Calculated properties

According to GW (G0W0 from PBE), GeSi5 [I-4m2] ((110) in-plane biaxial strain of -1%) has a theoretical band gap E_g of 0.91 eV. At the HSEsol level, PbZnS2 [R-3m] shows a theoretical band gap E_g of 0.50 eV. At the HSE06 level, ordered Cd0.25Zn0.75S [Pm] (in the CdZn3Se4 lattice) shows a theoretical band gap E_g of 2.48 eV. As measured, Cd0.25Zn0.75S (alloy, P63mc) has a band gap of 3.2 eV (film, optical absorption). At the r2SCAN level, ordered Ta0.8Nb0.2C [R-3m] shows a theoretical band gap E_g of 0.00 eV. At the PBE level, polar orthorhombic zirconium(IV) oxide ((001) in-plane biaxial strain of -2%) shows a theoretical band gap E_g of 3.72 eV. Measurements on unstrained ZrO2 (P21/c) find a band gap of 5.5 eV. At the GW (G0W0 from PBEsol) level, ordered GeS0.5Te0.5 [Cm] shows a theoretical band gap E_g of 0.56 eV. According to HSE06@PBE, Hf3Ge3N8 [R3] has a theoretical band gap E_g of 2.33 eV. According to HSE06@PBE, rubidium aluminate [Fd-3m] ((111) in-plane biaxial strain of +0.8%) has a theoretical band gap E_g of 4.97 eV. According to GFN1-xTB (tight binding), AlB3N4 [R3m] (under 3 GPa pressure) has a theoretical band gap E_g of 1.30 eV. According to PBEsol0, Ta3NbO10 [Amm2] has a theoretical band gap E_g of 4.75 eV. At the PBE level, Sr2CaTi2O7 [I4mm] ((100) biaxial strain, ε_∥ = +2.25%, ε_⊥ = 0) shows a theoretical band gap E_g of 1.80 eV. According to PBE+D3(BJ), ScAsSe2Te [R3m] has a theoretical band gap E_g of 0.57 eV. At the HSE06@PBE level, cadmium(II) selenide [P63mc] (in the CdS lattice) shows a theoretical band gap E_g of 1.78 eV. In the lab, unstrained CdSe (P63mc) shows a band gap of 1.8 eV (295 K). At the HSE06@PBE level, Mg3Cd2ZnSe6 [P1] (Cm ordered phase, 40% dissimilar pairs) shows a theoretical band gap E_g of 2.45 eV. At the PBEsol level, Zn2GaIn3O8 [Cm] shows a theoretical band gap E_g of 0.71 eV. At the PBE0 level, Ga6PAs5 [P3m1] shows a theoretical band gap E_g of 2.25 eV. According to PBE, InAlO3 [P63/mmc] has a theoretical band gap E_g of 1.98 eV. At the PBEsol level, Ta2MoVC4 [C2/m] shows a theoretical band gap E_g of 0.00 eV. At the optB88-vdW level, W2MoReS8 [P-6m2] (shear strain of +3% between the [1-100] and [11-20] directions) shows a theoretical band gap E_g of 0.00 eV. According to PBEsol, CdZn2Se3 [P63mc] (in the CdZn2S3 lattice) has a theoretical band gap E_g of 1.18 eV. At the HSE06@PBE level, thallium lead triiodide [Cmcm] shows a theoretical band gap E_g of 2.76 eV. When it is measured, the band gap is 2.23 eV (powder, 295 K, diffuse reflectance). According to HSE06@PBE, alpha-quartz SiO2 [P3221] (+2% uniaxial strain along [11-20]) has a theoretical band gap E_g of 7.60 eV. Experiment gives unstrained SiO2 (quartz, P3121) a band gap of 9.0 eV (approximate). According to PBEsol+D3(BJ), In3PAs2 [I-4m2] has a theoretical band gap E_g of 0.00 eV. Experimentally, In3PAs2 (alloy, F-43m) has a band gap of 0.7 eV (0 K, transmission edge and photoluminescence). At the HSE06@PBE level, MgZn5S6 [Cm] (uniaxial ε_[001] = +3%, ε_⊥ = 0) shows a theoretical band gap E_g of 3.12 eV.